Simulation summary

formula; space group; case; theory; remark; result; experiment
rhombohedral CoNiPt₂Si₂; #160; +0.75% (0001) biaxial strain; DFT (r2SCAN); -; "a-axis length 3.835 angstrom; unit-cell edge length c 19.35 angstrom; ρ 11.40 g/cm3; mean NN distance 2.284 angstrom; shortest Ni–neighbor distance in the first coordination shell 2.239 angstrom; longest Ni–neighbour distance in the first coordination sphere 2.322 angstrom"; -
trigonal C₄Mo₂SiZr; #156; (101̄0) biaxial strain, ε∥ = +1%, ε⊥ = 0; r2SCAN-L; -; DOS within ~0.2 eV of EF 0.349 states/eV per atom; -
tetragonal Al₃Au₅; #123; -; r2SCAN+D3(BJ); -; DOS within ~0.2 eV of EF 0.247 states/eV per atom; -
monoclinic ordered In₀.₂Ga₀.₄Al₀.₄N; #8; -; r2SCAN+rVV10+SOC; -; calculated direct band gap 2.028 eV; -
monoclinic ordered In₀.₂₅Al₀.₇₅P₀.₅Sb₀.₅; #8; +0.75% shear, axes [010] and [001]; DFT (PBEsol); -; "energy relative to the unstrained structure 0.142 meV atom⁻¹; stress in shear 0.236 GPa"; -
orthorhombic Cd₂HgS₂Se; #44; -; DFT (r2SCAN); -; enthalpy of formation -0.59 eV atom⁻¹; -
trigonal BaMg₂S₃; #164; -; OFR2; -; volume per atom 21.4 A^3/atom; -
Ga3AlP2N2; Amm2; -; hybrid DFT (HSE06); doubtful: it includes the strain energy of another functional's geometry; enthalpy of formation -0.42 eV atom⁻¹; -
trigonal Al₄BInSb₆; #156; -; DFT (PBEsol); -; lowest q = 0 optical phonon frequency ν_opt (minus sign if imaginary) 26.70 cm⁻¹; -
MgHgSe2; P-4m2; -; TM; -; ΔH_mix relative to MgSe (F4̄3m) and HgSe (F4̄3m) 7.966 meV atom⁻¹; -
tetragonal BaPbO3; I4/mcm; -; r2SCAN50; -; calculated energy gap 2.86 eV; -
orthorhombic Li₂NaSe₉; #44; -; DFT (LDA); -; volume per atom 22.1 A^3/atom; -
tetragonal In₆Ir; #123; -3% (110) biaxial strain; PET-MAD-S 1.6 (machine-learned potential); -; lowest q = 0 optical phonon frequency ν_opt (minus sign if imaginary) 36.84 cm⁻¹; -
Na2ZnSiTe4; I-4; -; GW (G₀W₀@r2SCAN); -; calculated energy gap 2.86 eV; -
trigonal MoSe₂TaTe₂; #156; -0.8% (0001) biaxial strain; rVV10; -; "DOS within ~0.2 eV of EF 0.524 states/eV per atom; energy relative to the unstrained structure 1.639 meV atom⁻¹; average in-plane stress (tensile positive) -1.293 GPa"; -
wurtz-stannite AgCd₂GaS₄; -; -; DFT (PBEsol); -; enthalpy of formation -0.59 eV atom⁻¹; -
NiSi2; Fm-3m; +2% uniaxial strain along [110]; DFT (LDA); -; "DOS within ~0.2 eV of EF 0.296 states/eV per atom; mean Fermi velocity ⟨vF⟩ 6.700 10⁵ m/s"; -
tetragonal Al₂Ni₃PdTi₂; #115; -; MACE-MPA-0 (machine-learned potential); -; "Voigt–Reuss–Hill shear modulus 42.17 GPa; Young's modulus (Voigt–Reuss–Hill average) 115.7 GPa; elastic constant C11 230.2 GPa; elastic constant C12 80.01 GPa; elastic constant C13 144.1 GPa; elastic constant C33 159.2 GPa"; -
tetragonal Pd₃Pt₂; #139; -; DFT (LDA); doubtful: it includes the strain energy of another functional's geometry; enthalpy of formation 0.00 eV atom⁻¹; -
rhombohedral LiNbO₃; #161; -; hybrid DFT (HSE06); -; calculated energy gap 5.04 eV; band gap 4.0 eV (trigonal)
fcc Au; -; +1.5% uniaxial deformation along [111]; MS0; -; "DOS within ~0.2 eV of EF 0.281 states/eV per atom; mean Fermi velocity ⟨vF⟩ 13.52 10⁵ m/s; direction-averaged Drude plasma frequency 9.045 eV; Drude plasma frequency for light polarized in the basal plane 9.093 eV; ħω_p,c 8.947 eV; directionally averaged resistivity–mean free path product 8.275 10⁻¹⁶ Ω m²"; unstrained Au (Fm-3m): plasma energy 9.03 eV (Drude fit by eye to infrared optical constants), plasma energy 8.7 eV
tetragonal AgEuFTe; #129; constrained to the EuAgSeF lattice; DFT (PBEsol); -; net magnetic moment μ 1.75 μB/atom; -
r-BN; -; at a pressure of 1.5 GPa; hybrid DFT (HSE06); -; calculated energy gap 5.30 eV; BN (3-layer polytype, R3m) at ambient pressure: optical gap 5.95 eV (8 K, micro-photoluminescence)
tetragonal LuSe₈V₂Y; #82; +0.75% (001) biaxial strain; DFT (r2SCAN); -; lowest q = 0 optical phonon frequency ν_opt (minus sign if imaginary) 48.17 cm⁻¹; -
trigonal Cl₂SZn₂; #164; -; HSE06+D3; without LO-TO splitting; ω_max(Γ) 296 cm⁻¹; -
HfNbSe2Te2; P-3m1; -; HSE06+D3(BJ); -; volume per atom 23.5 A^3/atom; -
orthorhombic ordered Ba₀.₅Ca₀.₅VNiSb₂; #21; -; mBEEF; doubtful: it includes the strain energy of another functional's geometry; enthalpy of formation -0.50 eV atom⁻¹; -
SiC3; P31m; -; DFT (PBEsol); -; "polycrystalline P-wave velocity 13.88 km s⁻¹; isotropic aggregate VS 8.845 km s⁻¹; Debye temperature from elastic constants 1449 K"; -
Hf2Ge; I4/mcm; +4.5% shear strain between [001] and [110]; DFT (PBEsol); -; "DOS within ~0.2 eV of EF 0.393 states/eV per atom; energy relative to the unstrained structure 14.05 meV atom⁻¹; stress in shear 5.295 GPa"; -
trigonal ordered CuGaS₁.₅Te₀.₅; #156; -; rVV10; -; DOS within ~0.2 eV of EF 0.349 states/eV per atom; -
trigonal Ga₃Ge₂O₁₄SbSr₃; #150; -1.5% (0001) biaxial strain; G0W0+BSE; -; BSE refractive index at 589 nm 1.858; -
8H-CSi; #186; +0.5% (0001) biaxial strain; HSE12s; -; calculated direct band gap 3.909 eV; unstrained CSi (cubic, F-43m): smallest direct gap 6.0 eV (300 K)